First-principles data

Task: estimate the LDA result for Ag3SF2 (Immm, no. 71).
Answer: DOS near E_F (about ±0.2 eV) 0.305 states/eV per atom

Task: estimate the AM05 result for CaCu5-type YCo5.
Answer: DOS near E_F (about ±0.2 eV) 1.512 states/eV per atom, spin polarization ratio near the Fermi energy -78.05 % and maximum atom-resolved spin moment 1.554 μB
In the lab, YCo5 (P6/mmm) shows an ordered moment of 1.74 μB (CaCu5 type, for Co, neutron diffraction).

Q: What does BLYP give for CrVO4 (chromium orthovanadate) (Cmmm, no. 65) (remark: doubtful)?
A: The DOS near E_F (about ±0.2 eV) is 0.338 states/eV per atom, the spin polarization ratio near the Fermi energy is 98.48 % and the maximum atom-resolved spin moment is 2.301 μB.
Experimentally, CrVO4 (Cmcm) has an ordered moment of 2.1 μB (powder, for Cr, 4.2 K, low-resolution neutron diffraction).

Q: What does WC give for La2Zn5Sn3 (P-4m2, no. 115)?
A: The DOS near E_F (about ±0.2 eV) is 0.287 states/eV per atom.

Q: What does WC give for ScHf3C2O2 (P3m1, no. 156)?
A: The DOS near E_F (about ±0.2 eV) is 0.292 states/eV per atom.

Q: What does r2SCAN+rVV10 give for HgSnSeTe (P3m1, no. 156)?
A: The DOS near E_F (about ±0.2 eV) is 0.219 states/eV per atom.

Q: What does r2SCAN give for Ta3W2Mo3 (Imm2, no. 44) (+1% (010) biaxial strain, out-of-plane dimension fixed)?
A: The DOS near E_F (about ±0.2 eV) is 0.536 states/eV per atom, the strain energy is 5.656 meV/atom and the mean in-plane normal stress in the tension-positive convention is 5.555 GPa.

Task: estimate the vdW-DF2 result for Lu3S4 (C2/m, no. 12).
Answer: DOS near E_F (about ±0.2 eV) 0.245 states/eV per atom

Q: What does PBEsol give for USn (R-3m, no. 166) ([0001] axis strained uniaxially by +2.4%)?
A: The DOS near E_F (about ±0.2 eV) is 2.170 states/eV per atom, the mean carrier speed at the Fermi energy is 2.390 10⁵ m/s, the spin polarization ratio near the Fermi energy is 54.47 %, the maximum atom-resolved spin moment is 1.788 μB and the axial stress under uniaxial loading (tensile positive) is 4.261 GPa.

Q: What does rev-vdW-DF2 give for ZrAl2 (zirconium dialuminide) (P6_222, no. 180)?
A: The DOS near E_F (about ±0.2 eV) is 1.211 states/eV per atom.

Task: estimate the r2SCAN result for ScCoCuSn (F-43m, no. 216).
Answer: DOS near E_F (about ±0.2 eV) 0.739 states/eV per atom, mean carrier speed at the Fermi energy 3.328 10⁵ m/s, VRH shear modulus G 51.67 GPa, Hill-averaged Young's modulus 137.3 GPa, C11 173.7 GPa and C12 114.2 GPa

Task: estimate the PBEsol+U+SOC result for CmSe2 (Fm-3m, no. 225).
Answer: DOS near E_F (about ±0.2 eV) 0.741 states/eV per atom, maximum atom-resolved spin moment 6.566 μB and maximum absolute site-resolved orbital moment m_orb 0.072 μB

Q: What does r2SCAN give for Y4PtTe3 (Cmmm, no. 65)?
A: The DOS near E_F (about ±0.2 eV) is 0.574 states/eV per atom.

Q: What does LDA give for Sc3Cd2In (P4/mmm, no. 123)?
A: The DOS near E_F (about ±0.2 eV) is 1.042 states/eV per atom.

Task: estimate the LDA result for Hf3SeTe5 (P3m1, no. 156).
Answer: DOS near E_F (about ±0.2 eV) 0.279 states/eV per atom

Task: estimate the r2SCAN result for Nb3V5Pd (Imm2, no. 44).
Answer: DOS near E_F (about ±0.2 eV) 0.978 states/eV per atom

Task: estimate the r2SCAN+D3(BJ) result for In4AlN3As2 (Cm, no. 8) (+2% uniaxial deformation along [010], cell otherwise fixed).
Answer: DOS near E_F (about ±0.2 eV) 0.057 states/eV per atom

Task: estimate the PBEsol result for Pd2In3 (P-3m1, no. 164) (ε_biax = +2.4% in the (0001) plane).
Answer: DOS near E_F (about ±0.2 eV) 0.308 states/eV per atom and mean in-plane normal stress in the tension-positive convention 3.950 GPa

Q: What does HSE06 give for NbPt2Se4STe (Cm, no. 8)?
A: The DOS near E_F (about ±0.2 eV) is 0.150 states/eV per atom.

Q: What does WC give for Pd8Cu (I4/mmm)?
A: The DOS near E_F (about ±0.2 eV) is 1.598 states/eV per atom.

Q: What does PBEsol give for La2Fe2O3S2 (I4/mmm, no. 139) ([110] axis strained uniaxially by +2.4%) (remark: doubtful: two programs disagree under PBEsol)?
A: The DOS near E_F (about ±0.2 eV) is 0.477 states/eV per atom, the spin polarization ratio near the Fermi energy is -46.37 % and the axial stress under uniaxial loading (tensile positive) is 3.769 GPa.

Q: What does LDA give for B2 RhFe (Pm-3m)?
A: The DOS near E_F (about ±0.2 eV) is 1.379 states/eV per atom, the mean carrier speed at the Fermi energy is 2.894 10⁵ m/s, the spin polarization ratio near the Fermi energy is -47.15 %, the VRH shear modulus G is 74.48 GPa, the Hill-averaged Young's modulus is 199.3 GPa and the C11 is 257.2 GPa.
When it is measured, the Young's modulus is 170 GPa (measured Young's modulus).

Task: estimate the optB88-vdW result for TiVGe4 (F222, no. 22) (ε_biax = +0.8% in the (001) plane).
Answer: DOS near E_F (about ±0.2 eV) 0.471 states/eV per atom

Task: estimate the r2SCAN result for Ti5WV4 (P4/mmm, no. 123) (P = 4 GPa).
Answer: DOS near E_F (about ±0.2 eV) 1.919 states/eV per atom